DFT results

Compound	Space group	Case	experimental value	Functional	Remark	Energy of formation [eV per atom]
AlCuAg	I4mm	-	-	PET-OMat-S (machine-learned potential)	-	-0.11
InNaF₄	R3̄m	-	-	DFT-LDA	-	-2.79
Co₃VSi₈	Cmmm	-	-	DFT (PBEsol)	-	-0.39
AlGaInAs₃	P3m1	-	-	optB88-vdW	-	-0.36
Ta₃HfSi₈	Amm2	-	-	DFT (PBEsol)	doubtful: it includes the strain energy of another functional's geometry	-0.42
WTeO₆	P4/mmm	-	-	DFT (PBEsol)	-	-1.51
P₂Te	P4/nmm	-	-	rev-vdW-DF2	-	0.17
PbZnSe₂	P4mm	-	-	r2SCAN meta-GGA	-	-0.40
CaF2-type platinum dialuminide	-	-	formation enthalpy -252 kJ/mol (quoted from the de Boer and Pretorius compilations)	PET-OMAD-S (machine-learned potential)	-	-0.86
YLa₃O₆	Pm	-	-	r2SCAN meta-GGA	doubtful: it includes the strain energy of another functional's geometry	-3.77
Ti₃SrBa₂O₉	Cm	-	-	DFT (PBE)	-	-3.14
Hg₂Ge	Fm3̄m	-	-	DFT (PBEsol)	-	0.16
Al₄C₂Ge	R3m	-	-	rev-vdW-DF2	-	0.08
RuTiSn	P63/mmc	-	-	r2SCAN meta-GGA	doubtful: it includes the strain energy of another functional's geometry	-0.39
Sn₅Si₇	P3m1	-	-	PBE+D2	doubtful: it includes the strain energy of another functional's geometry	0.14
L10 MnGa	-	-	-	DFT (PBEsol)	not the ground state	0.02
AlB2-type chromium diboride	-	-	formation enthalpy -0.434 eV/atom (hexagonal)	PET-OMat-S (machine-learned potential)	-	-0.34
SnWSe₄	P3m1	-	-	optB88-vdW	-	-0.19
CoFe	P-6m2	-	-	MACE-MPA-0 (machine-learned potential)	-	0.07
Sn₂In₆IrO₈	Fm3̄m	-	-	DFT (PBE)	-	-1.21
ordered AlP₀.₃₇₅As₀.₂₅Sb₀.₃₇₅	P3m1	-	-	PET-MAD-S 1.6 (machine-learned potential)	-	-0.45
Sn₉Pb	C2	-	-	PBE+D3(BJ)	doubtful: it includes the strain energy of another functional's geometry	-0.03
ordered Sc₀.₂₅Ga₀.₅Al₀.₂₅N	P3m1	-	-	r2SCAN meta-GGA	doubtful: it includes the strain energy of another functional's geometry	-1.12
AlGaInN₃	P3m1	-	-	DFT (PBE)	-	-0.50
NbSnSr₂O₆	P4/mmm	-	-	SevenNet-0 (machine-learned potential)	-	-2.50
MnCs₂Se₂O₆	R3̄m	-	-	PBE+U	-	-1.75
21R-silicon carbide	-	-	SiC (phase not stated): formation enthalpy -65.3 kJ/mol (298 K, marked uncertain)	DFT-LDA	-	0.45
SbBP₂	P3̄m1	-	-	PBE+D2	doubtful: it includes the strain energy of another functional's geometry	0.08
AlGaO₃	R3̄c	-	-	DFT (PBE)	-	-2.33
Ru₄Nb₃Ti	Cmmm	-	-	BLYP	doubtful: it includes the strain energy of another functional's geometry	-0.36
Co₂Pd	P3̄m1	-	-	r2SCAN meta-GGA	doubtful: it includes the strain energy of another functional's geometry	0.07
HgGeCl₆	-	free-standing 2D crystal	-	DFT (PBEsol)	-	-0.74